First-principles data

Calculations on LuInOS [Cmme, #67] with PBEsol yield a wavenumber of the lowest-lying optical phonon at the Brillouin zone centre (negative if imaginary) of -113.6 cm⁻¹.
With PBEsol, we obtain for SrCaO4 [C2] (+3% biaxial strain in the (001) plane) a wavenumber of the lowest-lying optical phonon at the Brillouin zone centre (negative if imaginary) of 130.0 cm⁻¹, a directionally averaged lattice thermal conductivity κL at room temperature of 4.286 W/m-K and a κl,avg (300 K, no isotope scattering) of 4.298 W/m-K.
Calculations on ceria (CeO2) with r2SCAN yield a wavenumber of the lowest-lying optical phonon at the Brillouin zone centre (negative if imaginary) of 270.9 cm⁻¹, a directionally averaged lattice thermal conductivity κL at room temperature of 14.40 W/m-K and a κl,avg (300 K, no isotope scattering) of 14.42 W/m-K. In the lab, it shows a thermal conductivity of 10.8 W/(m K) (300 K).
With PBEsol, we obtain for ZnHgTi2O6 [R3, #146] (under uniaxial strain of +1.2% in the [0001] direction) a wavenumber of the lowest-lying optical phonon at the Brillouin zone centre (negative if imaginary) of 83.03 cm⁻¹, a ⟨ε∞⟩ of 6.530, a directionally averaged long-wavelength refractive index of 2.555 and a birefringence n∥ − n⊥ relative to the optic axis of -0.169.
Calculations on InAl4P3As2 [I-4m2, #119] (at the lattice parameters of InGa4P3As2) with PET-MAD-S 1.6 (machine-learned potential) yield a wavenumber of the lowest-lying optical phonon at the Brillouin zone centre (negative if imaginary) of 58.92 cm⁻¹.
With GFN1-xTB (tight binding), we obtain for Ga5P4Sb [R3m, #160] a wavenumber of the lowest-lying optical phonon at the Brillouin zone centre (negative if imaginary) of 28.23 cm⁻¹.
Calculations on AuPS2 [Pm] (+2% biaxial strain in the (100) plane, other dimensions held) with HSE06+D3 yield a wavenumber of the lowest-lying optical phonon at the Brillouin zone centre (negative if imaginary) of 106.6 cm⁻¹.
With PET-OMat-S (machine-learned potential), we obtain for Y2ErAuZn2 [P-3m1] a wavenumber of the lowest-lying optical phonon at the Brillouin zone centre (negative if imaginary) of 50.33 cm⁻¹.
With rVV10, we obtain for HfMoS3Te [P3m1, #156] a wavenumber of the lowest-lying optical phonon at the Brillouin zone centre (negative if imaginary) of 22.12 cm⁻¹.
With r2SCAN, we obtain for Pt4Ni6LiAu [I4/mmm, #139] (remark: doubtful) a wavenumber of the lowest-lying optical phonon at the Brillouin zone centre (negative if imaginary) of 67.15 cm⁻¹.
With PBEsol, we obtain for Na2MoF5 [P4/mmm, #123] (remark: not the ground state) a wavenumber of the lowest-lying optical phonon at the Brillouin zone centre (negative if imaginary) of -127.0 cm⁻¹.
Calculations on ZnLaScCd [F-43m, #216] with HSE06 yield a wavenumber of the lowest-lying optical phonon at the Brillouin zone centre (negative if imaginary) of 90.25 cm⁻¹.